Simulation summary

Task: estimate the r2SCAN result for ordered GaAs0.25Sb0.75 in P-4m2, tetragonal (remark: without LO-TO splitting).
Answer: highest Γ-point phonon frequency 245 1/cm

Q: What does PBEsol give for C2KPtRb in P3m1, trigonal (remark: doubtful)?
A: The relative permittivity εr (electronic contribution, averaged over directions) is 8.995 and the n∞ (orientational average) is 2.999.

Task: estimate the LAK result for β-MnNi (ε_[001] = +4.5%, uniaxial).
Answer: computed bandgap 0.00 eV
Experiment gives unstrained MnNi (L1_0, P4/mmm) a band gap of 0 eV (a metal, no gap).

Q: What does r2SCAN give for MgCd2HgO4 in R3m?
A: The cell volume per atom is 15.4 Å³ per atom.

Task: estimate the PBEsol+D3(BJ) result for ordered Al0.75Ga0.25P in Amm2, orthorhombic.
Answer: cell volume per atom 21.1 Å³ per atom

Task: estimate the HSE06+D3(BJ) result for 3R-tantalum diselenide (P = 2 GPa).
Answer: cell volume per atom 19.8 Å³ per atom
As measured, TaSe2 (P63/mmc) at ambient pressure has a volume of 21.67 Å³/atom (diffraction).

Task: estimate the PET-OMAD-S (machine-learned potential) result for CLaMo2Si2 in P4/mmm, tetragonal (ε_[110] = +1.6%, uniaxial) (remark: without LO-TO splitting).
Answer: highest Γ-point phonon frequency 569 1/cm

Task: estimate the HLE17 result for Co2Fe2NiPt in P4/mmm, tetragonal.
Answer: magnetization M 1.72 μ_B/atom

Task: estimate the WC result for Al7Ni in Fm-3m, cubic (using the TiAl7 cell parameters).
Answer: magnetization M 0.00 μ_B/atom

Q: What does PBEsol give for MgHgSi2P4 in I-4 (remark: without LO-TO splitting)?
A: The highest Γ-point phonon frequency is 477 1/cm.

Q: What does r2SCAN give for ordered CdS0.25Se0.5Te0.25 in P4/mmm, tetragonal?
A: The cell volume per atom is 23.7 Å³ per atom.

Q: What does PBEsol give for CdHfTa in P4/nmm, tetragonal?
A: The density of states N(E) averaged over approximately EF ± 0.2 eV is 0.693 states/eV per atom, the VRH shear modulus G is 42.82 GPa, the Young's modulus E in the Hill approximation is 114.0 GPa, the C11 is 160.8 GPa, the C12 is 96.65 GPa and the C13 is 101.1 GPa.